| Crystal | Space group | System | Method | Calculated band gap E_g [eV] | measured |
|---|---|---|---|---|---|
| wurtzite zinc telluride | - | - | DFT (LDA) | 1.12 | ZnTe (P63mc): band gap 2.3 eV (nanostructure, micro-photoluminescence of single nanowires at room temperature) |
| MgLaYO4 | I4mm | - | GW (G₀W₀@PBE) | 4.24 | - |
| w-boron nitride | P63mc, #186 | +3% uniaxial strain along [0001] | DFT-PBEsol | 4.88 | unstrained BN (hexagonal, P63/mmc): band gap 6.4 eV (approximate) |
| ScYAl2O6 | P-3m1, #164 | - | DFT-HSE06 | 5.49 | - |
| δ-Pd2Al3 | - | +3% biaxial strain in the (11-20) plane, other dimensions held | DFT-PBEsol | 0.00 | - |
| ScBiAl2O6 | I-42m | at 2.5 GPa | DFT-PBE | 2.81 | - |
| hexagonal ReB2 | P63/mmc | +1% uniaxial strain along [1-100] | PBEsol+SOC | 0.00 | - |
| Pb4SnS5 | I4/mmm, #139 | on the lattice of Pb4SnSe5 | LAK | 0.76 | unstrained Pb0.8Sn0.2S (alloy, Pnma): band gap 1.22 eV (295 K, diffuse reflectance) |
| SnGe2 | P-6m2, #187 | -1% biaxial strain in the (0001) plane | DFT-PBEsol | 0.00 | - |
| In2AlSb3 | P3m1, #156 | - | DFT-PBE | 0.00 | - |
| indium oxide | P-3m1, #164 | - | HSE06@PBE | 2.15 | In2O3 (cubic bixbyite, Ia-3): band gap 2.9 eV (indirect) |
| Hf2SSe3 | P3m1, #156 | +1.2% uniaxial strain along [11-20] | PBE+D3(BJ) | 0.31 | unstrained Hf2SSe3 (alloy, P-3m1): band gap 1.35 eV (300 K, optical absorption edge) |